Calculated properties

crystal; symmetry; case; measured; functional; remark; calculated bandgap energy [eV]
Na9Al3Sb2As4; Ibam; -; -; DFT-HSE06; -; 1.57
ThSnGe; Cmcm; -; -; DFT-r2SCAN; -; 0.00
HfGe2MoTe3O2F16; C2; -; -; DD-r2SCANH with spin-orbit coupling; -; 3.69
BiCdO2I; P4mm; -; BiCdO2I (alloy, I4/mmm): band gap 2.52 eV (nanostructure, optical absorption edge); DFT-HSE06; -; 2.59
Hf9Si8N16; C2/m; no spin; -; DFT-r2SCAN; -; 0.00
TeSO6; P21; -; -; r2SCAN+D4; -; 1.60
Ag8Zn15Al8Sn2Te31; P1; -; -; HSEsol; -; 0.42
CaMg15O16; Pmma; -; -; DFT-HSE06; -; 6.36
MgRe2N4; Pbcn; -; -; DFT-HSE06; -; 0.92
MgScReN4; Pnma; -; -; DFT-HSE06; -; 3.11
PbSc2O4; Pnma; -; -; DD-r2SCANH with spin-orbit coupling; -; 3.76
SmBO3; C2/c; -; -; DFT-HSE06; 4f levels left out; 6.53
Ca2Os3O8; Cm; -; -; r2SCANh; -; 1.23
Bi2Be3S6; I-43m; -; -; r2SCAN+rVV10; -; 2.68
Ba4Ti6HO13; I4/mmm; -; -; DFT-r2SCAN; -; 0.00
Li17MnTiTa17O36; Cm; -; -; DFT-HSE06; -; 0.52
Nb3Ir5; Fmm2; -; -; DFT-r2SCAN; -; 0.00
LiRuTeO6; P-31c; -; -; DFT-r2SCAN; -; 1.09
Li4BaAl6O12; I-43m; -; -; DFT-HSE06; -; 4.72
CsAs3O6; P-1; -; -; DFT-HSE06; -; 5.14
Rh5CuIn6; P-3m1; -; -; DFT-HSE06; -; 0.00
Sr3Sc2N4; C2/c; -; -; DFT-HSE06; -; 3.05
Mo2Te3Se; P-6m2; -; -; DFT-HSE06; -; 0.52
Tl3InTiGeO10; P21/m; -; -; DFT-HSE06; -; 1.50
Na2RhF6; P-31m; -; -; DFT-HSE06; -; 2.35
In2P3N7; P-421m; -; -; DFT-HSE06; -; 2.92
Cd2Sb2AsI; C2/c; -; -; DD-RSH-CAM with spin-orbit coupling; -; 1.11
CuAl3O6; Pna21; -; -; DFT-HSE06; -; 2.32
HgZn2Te3; Cc; -; -; DFT-HSE06; -; 1.44
Mn4AuB4; Immm; -; -; DFT-PBEsol; -; 0.00
ZnReO3F3; Pmn21; -; -; DFT-HSE06; -; 4.82
YVO4; I41/amd; -; band gap 3.5 eV (host of activated phosphor); DFT-r2SCAN; -; 3.33